Computed values

palladium was studied in DFT (PBEsol), where its free-carrier plasma energy averaged over all directions equals 7.470 eV and its ρ_0λ averaged over transport directions equals 4.076 10⁻¹⁶ Ω m². When it is measured, the plasma energy is 5.46 eV (Drude fit by eye to infrared optical constants).

Co2NiAl3 (space group P-3m1) was studied in DFT (PBE) (remark: doubtful), where its free-carrier plasma energy averaged over all directions equals 5.107 eV and its ħω_p,c equals 5.150 eV.

Within DFT (PBE), fcc ruthenium is found to have a free-carrier plasma energy averaged over all directions of 10.43 eV, a ρ_0λ averaged over transport directions of 3.529 10⁻¹⁶ Ω m², a Hill-averaged Poisson ratio of 0.259, an isotropic aggregate V_P of 6.705 km/s, a v_t (polycrystal) of 3.826 km/s and a Debye temperature derived from elastic moduli of 528.7 K. Experiment gives Ru (P63/mmc) a product of resistivity and mean free path of 5.06 10⁻¹⁶ Ω m² (film, by Fuchs' model, Fuchs-Sondheimer fit of resistivity against thickness) and a Debye temperature of 555 K (compiled low-temperature limit). Experiment gives Ru (hcp, P63/mmc) a Poisson's ratio of 0.25, a longitudinal speed of sound of 6534 m/s and a transverse speed of sound of 3740 m/s.

Within DFT (PBE), Sr (space group Fm-3m) (remark: doubtful) is found to have a free-carrier plasma energy averaged over all directions of 1.973 eV and a ρ_0λ averaged over transport directions of 25.56 10⁻¹⁶ Ω m².

L10 PdAu (space group P4/mmm) was studied in DFT-LDA, where its free-carrier plasma energy averaged over all directions equals 6.560 eV, its ω_p (basal plane) equals 6.766 eV, its ħω_p,c equals 6.128 eV, its ρ_0λ averaged over transport directions equals 9.240 10⁻¹⁶ Ω m², its (ρλ)_ab equals 8.255 10⁻¹⁶ Ω m² and its ρλ figure of merit for c-axis transport equals 12.13 10⁻¹⁶ Ω m².

platinum was studied in DFT (PBE), where its free-carrier plasma energy averaged over all directions equals 8.540 eV and its ρ_0λ averaged over transport directions equals 3.557 10⁻¹⁶ Ω m². Experimentally, it has a plasma energy of 5.15 eV (Drude fit by eye to infrared optical constants).

L12 PtAu3 (space group Pm-3m) was studied in DFT (PBEsol), where its free-carrier plasma energy averaged over all directions equals 6.815 eV and its ρ_0λ averaged over transport directions equals 9.806 10⁻¹⁶ Ω m².

Within DFT (PBEsol), L12 Ni3Pd (space group Pm-3m) is found to have a free-carrier plasma energy averaged over all directions of 7.000 eV, a ρ_0λ averaged over transport directions of 4.307 10⁻¹⁶ Ω m², an alloy formation energy referenced to the Fm-3m phases of nickel and palladium of 31.93 meV per atom, a Hill-averaged Poisson ratio of 0.307, an isotropic aggregate V_P of 5.820 km/s and a v_t (polycrystal) of 3.068 km/s.